Calculated properties

Rb2SrSb4O12 [R-3, No. 148] was studied in hybrid DFT (HSE06), where its calculated smallest valence-to-conduction band separation at the same k-point equals 4.87 eV.
SrSmCuS3 [Pnma, No. 62] was studied in hybrid DFT (HSE06) (remark: 4f levels left out), where its calculated smallest valence-to-conduction band separation at the same k-point equals 2.15 eV and its calculated band gap including spin-orbit coupling equals 2.14 eV.
Within hybrid DFT (HSE06), InGa2Al3As6 [P31m, No. 157] is found to have a calculated smallest valence-to-conduction band separation at the same k-point of 1.60 eV and a calculated band gap including spin-orbit coupling of 1.49 eV.
Cs10Mg7Zn3As10 [P-4m2, No. 115] was studied in hybrid DFT (HSE06), where its calculated smallest valence-to-conduction band separation at the same k-point equals 1.20 eV and its calculated band gap including spin-orbit coupling equals 1.09 eV.
Within r²SCAN+rVV10, (XeF2)(TeF6) [R-3, No. 148] is found to have a calculated smallest valence-to-conduction band separation at the same k-point of 3.59 eV.
Within hybrid DFT (HSE06), AgZn2GaO4 [I-42m, No. 121] is found to have a calculated smallest valence-to-conduction band separation at the same k-point of 1.90 eV, a calculated band gap including spin-orbit coupling of 1.59 eV, a calculated density of 6.07 g/cc and an energy above the lowest-energy combination of other phases of 64 meV/atom.
Within hybrid DFT (HSE06), GdMgBO4 [Pnma] is found to have a calculated smallest valence-to-conduction band separation at the same k-point of 7.01 eV.
Within hybrid DFT (HSE06), In2Al3As5 [Pmn21] is found to have a calculated smallest valence-to-conduction band separation at the same k-point of 1.29 eV.
Within hybrid DFT (HSE06), Y3AsS3 [Pm-3m, No. 221] is found to have a calculated smallest valence-to-conduction band separation at the same k-point of 1.08 eV and a calculated band gap including spin-orbit coupling of 1.01 eV.
ordered In0.8Ga0.2As [Imm2, No. 44] was studied in hybrid DFT (HSE06), where its calculated smallest valence-to-conduction band separation at the same k-point equals 0.51 eV and its calculated band gap including spin-orbit coupling equals 0.41 eV. Measurements on In0.8Ga0.2As (alloy, F-43m) find a band gap of 0.51 eV (film, 300 K, direct, epitaxial single crystal on (100) GaAs, n = 1e17 to 1e18 cm-3, electroreflectance). Measurements on In0.8Ga0.2As (alloy, zinc blende, F-43m) find a band gap of 0.51 eV (film, 300 K, photoluminescence).
NdSbSiO6 [P312] was studied in DFT (r2SCAN) (remark: 4f levels left out), where its calculated smallest valence-to-conduction band separation at the same k-point equals 4.92 eV.
Within hybrid DFT (HSE06), ZnBe3Se4 [Pmm2, No. 25] is found to have a calculated smallest valence-to-conduction band separation at the same k-point of 3.35 eV.
SbO2F [P2_1/c, No. 14] was studied in hybrid DFT (HSE06), where its calculated smallest valence-to-conduction band separation at the same k-point equals 3.35 eV, its calculated band gap including spin-orbit coupling equals 3.36 eV, its calculated density equals 5.35 g/cc and its energy above the lowest-energy combination of other phases equals -19 meV/atom.
PbBi3Ge5O14(AsO4) [P1] was studied in r²SCANh, where its calculated smallest valence-to-conduction band separation at the same k-point equals 4.05 eV and its calculated density equals 6.08 g/cc.
wurtsalt ZnZrN2 [P3m1] was studied in hybrid DFT (HSE06), where its calculated smallest valence-to-conduction band separation at the same k-point equals 3.96 eV, its calculated band gap including spin-orbit coupling equals 3.23 eV, its calculated density equals 6.26 g/cc and its energy above the lowest-energy combination of other phases equals -38 meV/atom.
Within hybrid DFT (HSE06), Ba3Zr2O7 [I4/mmm, No. 139] is found to have a calculated smallest valence-to-conduction band separation at the same k-point of 4.85 eV and a calculated band gap including spin-orbit coupling of 4.68 eV.